Calculated properties

hybrid DFT (HSE06) predicts that UO2(ClO4)2 in P-1 has a calculated lowest direct bandgap of 4.40 eV and a calculated E_gap with SO coupling of 4.07 eV.
r2SCANh predicts that InGa3O6 in P-1 has a calculated lowest direct bandgap of 3.57 eV, a calculated E_gap with SO coupling of 3.56 eV, a volumetric mass density of 6.17 g cm⁻³ and an E_compound − E_competing phases of 20 meV/atom. When (In0.25Ga0.75)2O3 (alloy) is measured, the band gap is 4.55 eV (film). When In0.5Ga1.5O3 (alloy, monoclinic beta-Ga2O3 type (dominant), C2/m) is measured, the band gap is 4.55 eV (film).
hybrid DFT (HSE06) gives TlReTcO8 in P-1 a calculated lowest direct bandgap of 3.07 eV and a calculated E_gap with SO coupling of 2.92 eV.
hybrid DFT (HSE06) gives CsBiO3 in Fd-3m a calculated lowest direct bandgap of 0.56 eV.